DFT results

As measured, Ca3N2 (Ia-3) has a formation enthalpy of -426 kJ/mol (298 K).
Q: What does r2SCAN give for calcium nitride (P-3m1)?
A: The E_f is -0.9 eV per atom.

Task: estimate the r2SCAN+rVV10 result for HgIn4Te3 (P2/c).
Answer: E_f -0.3 eV per atom

Q: What does r2SCAN+rVV10 give for Cu2BeGeTe4 (I-4)?
A: The E_f is -0.2 eV per atom.

Task: estimate the r2SCAN result for TaPd2Cu (Pmmn).
Answer: E_f -0.3 eV per atom

Q: What does r2SCAN give for FeCo6In3 (P2_1/m)?
A: The E_f is 0.1 eV per atom.

Q: What does r2SCAN+rVV10 give for α-cesium fluorosulfite (Pnma)?
A: The E_f is -2.0 eV per atom.

Task: estimate the r2SCAN result for ZrTiPd (Amm2).
Answer: E_f -0.4 eV per atom

Measurements on YAl3 (P63/mmc) find a formation enthalpy of -185.6 kJ/mol (Calvet calorimetry).
Task: estimate the r2SCAN result for D019 yttrium trialuminide (P6_3/mmc).
Answer: E_f -0.5 eV per atom

Q: What does HSE06 give for fergusonite yttrium niobate?
A: The E_f is -3.3 eV per atom.

Task: estimate the r2SCAN+rVV10 result for EuTl3 (P6_3/mmc).
Answer: E_f -0.4 eV per atom

Q: What does rev-vdW-DF2 give for stannane (C2/c)?
A: The E_f is 0.3 eV per atom.

Q: What does r2SCAN give for Ba3Pt (Cmmm)?
A: The E_f is -0.5 eV per atom.

Q: What does r2SCANh give for Ag2CuPS4 (I-4)?
A: The E_f is -0.3 eV per atom.

Task: estimate the r2SCAN result for Sc4Sb3Se (R-3m).
Answer: E_f -1.3 eV per atom

Task: estimate the r2SCAN result for Nb5AlSn2 (I4/mcm).
Answer: E_f -0.3 eV per atom

Task: estimate the r2SCAN+U result for Co8InO4(PO4)3F4 (P1).
Answer: E_f -1.9 eV per atom

Q: What does r2SCAN+rVV10 give for AgGe2Te3 (Immm)?
A: The E_f is 0.0 eV per atom.

Q: What does r2SCAN give for SrAu2Zn4 (Pnma)?
A: The E_f is -0.4 eV per atom.

Task: estimate the r2SCAN+rVV10 result for Ba2AgO2Br2 (I4/mmm).
Answer: E_f -2.1 eV per atom

Task: estimate the r2SCAN+rVV10 result for Ca2AgSbO6 (P2_1/c).
Answer: E_f -2.0 eV per atom

Q: What does r2SCAN give for Fe3Ir (P63/mmc)?
A: The E_f is 0.0 eV per atom.

Task: estimate the r2SCAN result for Sr2Au6Ga3 (R-3c).
Answer: E_f -0.6 eV per atom

Task: estimate the r2SCANh result for BiIrO4 (P21/c).
Answer: E_f -0.9 eV per atom

Task: estimate the r2SCANh result for Sr15In16GeO40 (P1).
Answer: E_f -2.3 eV per atom